DFT results

Calculations on fergusonite LaNbO₄ (+1.6% uniaxial strain along [001]) with HSE06 yield a theoretical electronic band gap of 5.56 eV. When unstrained LaNbO4 (monoclinic fergusonite, C2/c) is measured, the band gap is 4.35 eV (powder, UV-vis diffuse reflectance).
With HSE06, we obtain for NiRu3Co4 (space group C222) a theoretical electronic band gap of 0.00 eV.
Calculations on Ca2CO4 (space group Pnma) with RS-DDH yield a theoretical electronic band gap of 7.01 eV.
With HSE06, we obtain for trigonal GaBNP (space group P3m1, no. 156) (-4.5% biaxial strain in the (10-10) plane) a theoretical electronic band gap of 1.36 eV.
With HSE06, we obtain for ZrWMo (space group I4mm) a theoretical electronic band gap of 0.00 eV.
With mBEEF, we obtain for monoclinic ordered NbAs₀.₂₅P₀.₇₅ (space group C2, no. 5) (+1.5% biaxial strain in the (001) plane) a theoretical electronic band gap of 0.00 eV.
With HISS, we obtain for rhombohedral HfNb₂Si₂C₅ (space group R3m, no. 160) a theoretical electronic band gap of 0.00 eV.
Calculations on Ag2ZnCl4 (space group I-4) with GGA-PBEsol yield a theoretical electronic band gap of 2.09 eV.
Calculations on monoclinic MnFeAs₄ (space group P2/m, no. 10) with r²SCAN (remark: doubtful: it relaxed to a cell whose proportions differ from the given one's by over 8%) yield a theoretical electronic band gap of 0.00 eV.
Calculations on orthorhombic Sn₂PbSiO₈ (space group Cmmm, no. 65) (on the lattice of Sn2GeSiO8) with B1WC yield a theoretical electronic band gap of 2.96 eV.
Calculations on CaBe2PAs (space group I4mm) (on the lattice of SrBe2PAs) with HSEsol yield a theoretical electronic band gap of 1.31 eV.
With HSE06, we obtain for trigonal Sn₂Ge₄SeTe₅ (space group P3m1, no. 156) a theoretical electronic band gap of 0.58 eV.
With mBJ, we obtain for rhombohedral ordered Mg₀.₅Cd₀.₅Se (space group R3m, no. 160) a theoretical electronic band gap of 2.56 eV.
Calculations on tetragonal Ti₄Mn (space group I4/m, no. 87) with HSE03 yield a theoretical electronic band gap of 0.00 eV.
With DD-r2SCANH, we obtain for Fr2Na3Br4Cl (space group C2/m) a theoretical electronic band gap of 6.87 eV.
Calculations on rhombohedral Ga₃B₂As₄Sb (space group R3m, no. 160) with HSE06 yield a theoretical electronic band gap of 0.67 eV.